Simulation summary

| formula | space group | case | theory | remark | result | experiment |
|---|---|---|---|---|---|---|
| tetragonal Cd4HgSe5 | I-4 | - | GGA-PBEsol | - | volume 28.3 Å³/atom | - |
| cubic Pt3Cd | Pm-3m | - | r²SCAN | - | Drude plasma energy (mean over directions) 6.381 eV; resistivity times mean free path, ρλ (mean over directions) 6.664 10⁻¹⁶ Ω m² | - |
| trigonal Ti2Mo2S5Se3 | P3m1 | sheared by +3.38% between the [11-20] and [1-100] axes | r2SCAN+D3(BJ) | - | mean distance to the nearest neighbour 2.433 Å; shortest distance from S to its first shell of neighbours 2.382 Å; longest distance from S to its first shell of neighbours 2.448 Å | - |
| tetragonal Hf2Al | I4/mcm | - | HSE | - | calculated band gap 0.00 eV | - |
| orthorhombic MgSn2Bi2 | Cmc2_1 | at the lattice parameters of MgSn2Sb2 | r²SCAN | - | density of states within about 0.2 eV of the Fermi level 0.296 states/eV per atom | - |
| Ni3In2Bi | P-6m2 | - | optB88-vdW | without LO-TO splitting | top optical phonon 227 cm-1 | - |
| Ti2ZnN MAX phase | - | - | r²SCAN | - | lowest optical phonon at the zone centre (negative if imaginary) 85.23 cm⁻¹ | - |
| monoclinic Hf2Pt2ZnHg | C2/m | biaxially strained by +0.8% in the (001) plane | HSE | - | density of states within about 0.2 eV of the Fermi level 0.243 states/eV per atom; energy relative to the unstrained cell 1.862 meV/atom; mean in-plane stress, positive in tension 2.030 GPa | - |
| NaInTiF6 | P312 | - | GGA-PBEsol | - | energy of formation -2.92 eV/atom | - |
| tetragonal BaCaGa | P4/nmm | - | HSEsol+SOC | - | calculated band gap 0.00 eV | - |
| triclinic Na2YAgI2Br4 | P1 | - | r²SCAN | - | hole mass (harmonic mean over directions) 1.329 m_e; shear modulus (Hill average) 6.57 GPa; Young's modulus (Hill average) 17.47 GPa; highest zone-centre vibration of the computed cell 199.5 cm⁻¹; Poisson's ratio (Hill average) 0.331; longitudinal speed of sound in a polycrystal 2.531 km/s | - |
| monoclinic Ag2HfCl2Br4 | C2/m | - | r²SCAN | without LO-TO splitting | top optical phonon 289 cm-1 | - |
| cubic SrGaH5 | F-43m | - | PBEsol+D3 | - | volume 10.0 Å³/atom | - |
| hexagonal Li2Sr2PBi | P-6m2 | - | GGA-PBEsol | - | mean electron mass 0.38 m_e | - |
| hexagonal CaHOI | P6_3mc | at p = 1.5 GPa | HSE | - | calculated smallest direct gap 4.491 eV | - |
| monoclinic CdZn3Se3Te | Cm | - | rev-vdW-DF2 | doubtful: the gap is so narrow that the bands may be inverted | mean electron mass 0.06 m_e | - |
| orthorhombic Li2CaGeSe2S2 | Fmm2 | - | DSH | - | calculated band gap 3.43 eV | - |
| rhombohedral Sn2Ge2STe3 | R3m | - | HSE | - | calculated band gap 0.58 eV | - |
| cubic TiRhAs | F-43m | - | GGA-PBEsol | - | elastic constant C44 78.99 GPa; Poisson's ratio (Hill average) 0.340; longitudinal speed of sound in a polycrystal 5.773 km/s; transverse speed of sound in a polycrystal 2.841 km/s; elastic Debye temperature 373.3 K | - |
| trigonal Ca2In2S5 | P-3m1 | biaxially strained by +1.6% in the (0001) plane | HSE06+D3 | without LO-TO splitting | top optical phonon 418 cm-1 | - |
| cubic KTO | - | sheared by +1.2% between the [110] and [001] axes | HSE06+BSE | - | refractive index at 589 nm with excitons 2.372 | unstrained KTaO3 (Pm-3m): refractive index = 2.229 (single crystal, at 633 nm) |
| cubic Ba2TiNbO6 | Fm-3m | - | GGA-PBEsol | without LO-TO splitting | top optical phonon 723 cm-1 | - |
| cubic ScHfAl4 | F-43m | - | r²SCAN | - | volume 17.5 Å³/atom | - |
| orthorhombic cadmium diphosphide | - | uniaxially strained by -0.5% along [010] | r²SCAN | - | lowest optical phonon at the zone centre (negative if imaginary) 57.45 cm⁻¹; mean electronic relative permittivity 8.757; long-wavelength refractive index (mean over directions) 2.959 | unstrained CdP2 (P43212): refractive index = 3.422 (single crystal, at 632.8 nm, in the basal plane, 293 K); unstrained CdP2 (tetragonal): electronic permittivity = 8.1 (single crystal, in the basal plane, 300 K, infrared reflectivity oscillator fit) |
| AuNi2Zn | I-4m2 | - | WC | - | energy of formation -0.09 eV/atom | - |
| Ti2CrFe | Fm-3m | - | GGA-PBEsol | without LO-TO splitting | top optical phonon 273 cm-1 | - |
| Zr6CN5 | P4/mmm | - | WC | doubtful: it includes the strain energy of another functional's geometry | energy of formation -1.79 eV/atom | - |
| Au2AgZn | P4/mmm | - | GGA-PBEsol | without LO-TO splitting | top optical phonon 177 cm-1 | - |
| tetragonal CdZnGaAl2 | I4mm | - | LDA | doubtful: it includes the strain energy of another functional's geometry | energy of formation 0.08 eV/atom | - |
| TiMoCu2Ge4 | P4mm | - | PET-OMat-S (machine-learned potential) | - | lowest optical phonon at the zone centre (negative if imaginary) 89.90 cm⁻¹ | - |
| Sn4Se3S3 | P2/m | - | PET-MAD-S 1.6 (machine-learned potential) | doubtful: it includes the strain energy of another functional's geometry | energy of mixing from Sn2Se3 and Sn2S3 in the R-3m structure 5.727 meV/atom | - |
| tetragonal ZrAu6Al | P4/mmm | - | MACE-MPA-0 (machine-learned potential) | without LO-TO splitting | top optical phonon 175 cm-1 | - |